ScAl3N4 (R3m); PBE0-1/3; calculated band gap 5.55 eV
MoIr$_5$ (Cmmm), at 12 GPa; DFT (PBEsol); calculated band gap 0.00 eV
W$_2$OF$_8$ (C2/m); HISS (remark: doubtful: the cells may be in different spin or electronic states, so their differences needn't come from the stated change); calculated band gap 1.61 eV
Zn$_2$Cd$_2$SSe$_2$Te (P1); DFT (LDA); calculated band gap 0.68 eV
Cd$_2$OS (P3m1), at 1 GPa; r2SCANh; calculated band gap 0.52 eV
lanthanum silver oxysulfide (LaAgOS) (Cmme), on the lattice of LaAuOS; hybrid DFT (HSE06); calculated band gap 2.55 eV
Ba$_2$CdC$_3$N$_6$ (C2/m); GW (G0W0@PBEsol); calculated band gap 4.06 eV
MgHfAu$_4$Zn$_2$ (P4/mmm); hybrid DFT (HSE06); calculated band gap 0.00 eV
Ag$_2$HfI$_6$ (R-3), on the lattice of Na2HfI6; GW (G0W0@PBEsol); calculated band gap 2.65 eV
ScInAl$_2$N$_4$ (P2/m), +2% biaxial strain in the (001) plane; M06; calculated band gap 3.70 eV
TaRhNi (P6$_3$/mmc); hybrid DFT (HSE06); calculated band gap 0.00 eV
Sr$_2$WO$_5$ (C2/c), -1.2% biaxial strain in the (001) plane; DSH; calculated band gap 5.18 eV; vs measured: unstrained Sr2WO5 (Pna21): band gap 4.0 eV (powder, UV-vis diffuse reflectance)
Ga$_3$AlSb$_3$As (Cm); hybrid DFT (HSE06); calculated band gap 0.47 eV
PbSbO$_2$Br (Cmcm); hybrid DFT (HSE06); calculated band gap 2.81 eV; vs measured: PbSbO2Br (alloy, I4/mmm): band gap 2.67 eV (UV/Vis diffuse reflectance)
InAlSTe (Pm), +1% biaxial strain in the (001) plane, other dimensions held; DFT (LDA); calculated band gap 0.80 eV
CaAlGa3O7 (P1), +2% uniaxial strain along [010], other dimensions held; EV93; calculated band gap 3.42 eV